MS2 run on Sb2RuFeO6 (P4/mmm) (remark: doubtful: the run may have ended in a false, metastable or unconverged electronic or spin state) finished: magnetic moment = 0.22 μB per atom
HSE06 hybrid DFT run on LaMn2Si2N (Cmmm), uniaxial [100] strain of +1% finished: magnetic moment = 0.00 μB per atom
WC run on FeCo7 (Fm-3m), +2% biaxial strain in the (001) plane finished: magnetic moment = 1.73 μB per atom
OFR2 run on VAu7 (I4/mmm) finished: magnetic moment = 0.31 μB per atom
DFT (PBEsol) run on CsUAuTe3 (Cmcm), +1.2% (010) biaxial strain finished: magnetic moment = 0.33 μB per atom
BLYP run on TiFe3Al2 (P4/mmm) finished: magnetic moment = 0.21 μB per atom
BEEF-vdW run on L12-ordered CoPt3, uniaxial [110] strain of +0.75% (remark: doubtful) finished: magnetic moment = 0.78 μB per atom; vs lab value: unstrained Co0.25Pt0.75 (Pm-3m): saturation moment per atom = 0.61 μB
optB88-vdW run on BaIrSiO6 (P312) finished: magnetic moment = 0.13 μB per atom
r2SCAN+SOC run on VCd3 (Pm-3m) finished: magnetic moment = 0.76 μB per atom
r2SCAN meta-GGA run on Ti3NbAlCo (Amm2) finished: magnetic moment = 0.18 μB per atom
MGGAC run on Ni2CoSn (F-43m) finished: magnetic moment = 0.52 μB per atom
r2SCAN meta-GGA run on Cr2NiSn3 (Cmmm) finished: magnetic moment = 1.03 μB per atom
HSE06 hybrid DFT run on FeIn5 (I4/mcm) finished: magnetic moment = 0.47 μB per atom
mBEEF run on LaFe2Zn2C (P4/mmm), lattice parameters set to LaRu2Zn2C values finished: magnetic moment = 0.73 μB per atom
DFT (PBEsol) run on Fe3Ir (P4/mmm), +1.2% biaxial strain in the (001) plane finished: magnetic moment = 2.20 μB per atom
r2SCAN meta-GGA run on Mn5Ni7 (Cmmm) finished: magnetic moment = 1.95 μB per atom